Computed values

TiSiN2O in P1, no. 1, V_Ti^0 center, 30-atom cell | LDA | net spin moment of the cell: 2 μB
KMnFeAs2 in Cmme, no. 67, (110)-oriented surface, 7.3 Å film | PET-OMat-S (machine-learned potential) | surface energy: 0.80 J/m²
ordered MoAs1.5P0.5 in Cm, no. 8 | PBEsol | energy of formation: -0.39 eV per atom
LaMnSi in P4/nmm, no. 129 | rSCAN | density of states within about 0.4 eV of the Fermi level: 0.779 states/eV per atom | spin polarisation near the Fermi level: -26.91 % | largest spin moment on one atom: 3.396 μB [measured: ordered moment = 3.27 μB (for Mn, at 1.4 K, by neutron diffraction, on a polycrystal)]
orthorhombic calcium hydride | WC | calculated widest gap near the Fermi level: 2.882 eV | calculated gap between filled and empty levels: 2.882 eV
face-centered cubic hafnium, C_i^0 center, 27-atom cell, from the pure elements | PBE | defect formation energy: -1.98 eV
WMoS2Se2 in P3m1, no. 156, P_Se center (site 1 of 4), 1 in 16 | r2SCAN+D3(BJ) | calculated gap between filled and empty levels: 0.000 eV
Na3I2Br in P-6m2, no. 187, (11-20)-oriented surface, 8.6 Å film | r2SCAN+D4 | electron affinity: 2.12 eV